At the PET-OMAD-S (machine-learned potential) level, rock-salt CaSe in Fm-3m (at 2 GPa) shows an average lattice thermal conductivity at 300 K of 18.36 W/m·K and an average lattice thermal conductivity of the isotopically pure crystal at 300 K of 19.86 W/m·K.

At the PBEsol level, LiF in Fm-3m (remark: doubtful) shows an average lattice thermal conductivity at 300 K of 13.19 W/m·K and an average lattice thermal conductivity of the isotopically pure crystal at 300 K of 13.27 W/m·K. In the lab, it shows a thermal conductivity of 14.2 W/(m K) (295 K, experimental value quoted from Sirdeshmukh's Alkali Halides handbook).